Simulation summary

compound & space group & case & experiment & theory & result \\
\hline
PbF4 & C2/c & - & - & r2SCANh & calculated energy gap 3.0 eV \\
Ni₂PtSi₆ & I4/mmm & - & - & MACE-MPA-0 (machine-learned potential) & bulk modulus 149 GPa \\
Al2TiO5 & Pnnm & +3% biaxial strain in the (010) plane, other dimensions held & - & r2SCAN & calculated energy gap 4.1 eV \\
Cu₂B₂S₃Se & Pc & uniaxial strain ε = -3% along [100] & - & HSE06 & calculated energy gap 2.4 eV \\
HfHg₃Se₂Br₆ & P2₁/c & - & - & PBEsol & effective mass of electrons 0.41 m_e \\
B₄P₃As & I4̄2m & uniaxial [001] strain of -3%, laterally clamped & - & GW (G0W0 from HSE06) & calculated smallest direct gap 1.776 eV \\
NiCu₂MnTe₄ & P4̄2m & - & - & PET-OMat-S (machine-learned potential) & bulk modulus 21 GPa \\
MoBaS₄ & I4₁/a & under biaxial strain of +2.4% in the (001) plane & - & HSE06 & calculated energy gap 1.9 eV \\
PdCo₉Fe₂ & P3m1 & uniaxial strain ε = +2% along [0001] & - & PBEsol & average volume per atom 11 Å3/atom \\
Bi₂CuAgO₂S₂ & P4̄m2 & - & - & rev-vdW-DF2 & lowest q = 0 optical phonon frequency ν_opt (minus sign if imaginary) -85.87 cm⁻¹; onset of the high-absorption region (α ≥ 10/μm) 1.647 eV; reflectance R at λ = 589 nm 37.57 %; refractive index at a wavelength of 589 nm 3.794; extinction coefficient k at 589 nm 1.151; refractive index at a wavelength of 193 nm 1.904 \\
Zn₄SbP₃I₄ & Cm & - & - & rev-vdW-DF2 & formation energy -0.5 eV per atom \\
WNbS₂Se₂ & P3̄m1 & - & - & r2SCAN+D3(BJ)-ATM & formation energy -1.0 eV per atom \\
Fe₁₂Si₅ & R32 & - & - & PBEsol & formation energy -0.3 eV per atom \\
ZnS & P3m1 & - & ZnS (16-layer polytype, P63mc): volume 19.78 Å³/atom (diffraction) & optPBE-vdW & average volume per atom 20 Å3/atom \\
Pd5Bi & Cmme & +0.75% uniaxial strain along [100] & - & r2SCAN+SOC & electronic density of states near the Fermi level (within about 0.4 eV) 0.704 states/eV per atom \\
Mn₅WSc₄ & P4/mmm & non-spin-polarized & - & HSE06 & electronic density of states near the Fermi level (within about 0.4 eV) 0.792 states/eV per atom \\